Computed values

We ran HSE06 hybrid DFT on monoclinic CsKCd2SPo2 in Cm, #8 ((001) biaxial strain, ε = +1.2%) and found that its volume is 38.5 Å³/atom. When cubic GaSb ((110) biaxial strain, ε = -3%) is calculated with r2SCAN meta-GGA, the volume is 27.6 Å³/atom. We ran OFR2 on tetragonal Pd5Ni in P4/mmm, #123 and found that its volume is 14.0 Å³/atom. When orthorhombic CoRh3Fe2Ga2 in Fmmm, #69 is calculated with HISS, the volume is 13.2 Å³/atom. We ran DFT-LDA on triclinic Na2AgTlBr3Cl3 in P1, #1 and found that its volume is 25.3 Å³/atom. When MoN2 in P63/mmc (+0.8% uniaxial strain along [1-100]) is calculated with PET-OMat-S (machine-learned potential), the volume is 9.6 Å³/atom. We ran HISS on KRbLaYTe3S in Pm and found that its volume is 36.1 Å³/atom. When rhombohedral CaCd2Zn2S5 in R3m, #160 is calculated with HSE06 hybrid DFT, the volume is 24.2 Å³/atom. When tetragonal Mo2Ru3RhSi2 in I4mm, #107 is calculated with r²SCAN+SOC, the volume is 13.4 Å³/atom. We ran MACE-MPA-0 (machine-learned potential) on trigonal ZrCo2P2 in P-3m1, #164 (uniaxial strain ε = +2% along [11-20]) and found that its volume is 14.2 Å³/atom. We ran PET-OMAD-S (machine-learned potential) on orthorhombic CaBiN in Pmmn, #59 and found that its volume is 20.9 Å³/atom. When orthorhombic Ba2Zn4Al2SiGe in Amm2, #38 (uniaxial strain ε = -1.5% along [001]) is calculated with PET-MAD-S 1.6 (machine-learned potential), the volume is 21.5 Å³/atom. When tetragonal Tl2HgSiSe4 in I-42m, #121 is calculated with HSE06 hybrid DFT, the volume is 28.1 Å³/atom. When cubic ordered Mo0.75W0.25 in Fm-3m, #225 is calculated with DFT (PBEsol), the volume is 15.4 Å³/atom. When LuAlCl6 in C2 is calculated with optB88-vdW, the volume is 25.1 Å³/atom. We ran BEEF-vdW on triclinic TiNi2Al9 in P-1, #2 and found that its volume is 14.9 Å³/atom. We ran PET-OMat-S (machine-learned potential) on cubic ordered Sr0.75Ca0.25O in Pm-3m, #221 (uniaxial strain ε = +0.5% along [001]) and found that its volume is 16.9 Å³/atom. As measured, unstrained ZrO2 (P42/nmc) has a volume of 11.13 Å³/atom (diffraction). We ran PET-MAD-S 1.6 (machine-learned potential) on t-ZrO2 ((100) biaxial strain, ε = +2%) and found that its volume is 11.6 Å³/atom. Experiment gives ZnS (P63mc) a volume of 19.81 Å³/atom (4-layer polytype, diffraction). We ran PET-MAD-S 1.6+D3(BJ) (machine-learned potential) on 4H-ZnS and found that its volume is 19.3 Å³/atom. When In2O3 (R-3c) is measured, the volume is 12.61 Å³/atom (diffraction). When In2O3 in Pnma is calculated with r2SCAN meta-GGA, the volume is 11.9 Å³/atom. As measured, SO2 (Aea2) at ambient pressure has a volume of 18.45 Å³/atom (143 K, diffraction). When SO2 in Aea2 (at 1 GPa) is calculated with r²SCAN+D3(BJ), the volume is 16.1 Å³/atom. Experimentally, AgI (P6mm) has a volume of 34.45 Å³/atom (diffraction). We ran DFT (PBEsol) on NaCl-type AgI and found that its volume is 26.8 Å³/atom. We ran rVV10 on monoclinic ZrTeS4 in P2/m, #10 and found that its volume is 24.3 Å³/atom. When tetragonal Ti2NbRh3 in P4/mmm, #123 is calculated with r2SCAN meta-GGA, the volume is 15.0 Å³/atom.